Simulation summary

crystal	symmetry	theory	volume [Å³ per atom]	expt.
scandium indium telluride ScInTe3	Fddd	r²SCAN	32.4	-
chromium platinum germanide Cr2PtGe	P4/mmm	PBE	14.4	-
manganese titanium oxide MnTi3O6	P1	r²SCAN+U	10.8	-
Rb3CrO4	I-42m	PBE	21.6	-
calcium carbide Ca2C3	I4/mmm	r²SCAN	14.9	-
LiCl	Pm-3n	PBE	26.0	LiCl (Fm-3m): volume = 17.00 Å³/atom (diffraction)
ruthenium iridium boride Ru3Ir4B5	P-6m2	r²SCAN	11.0	-
cesium gadolinium mercury oxide Cs3GdHg3O6	R-3m	PBE	30.3	-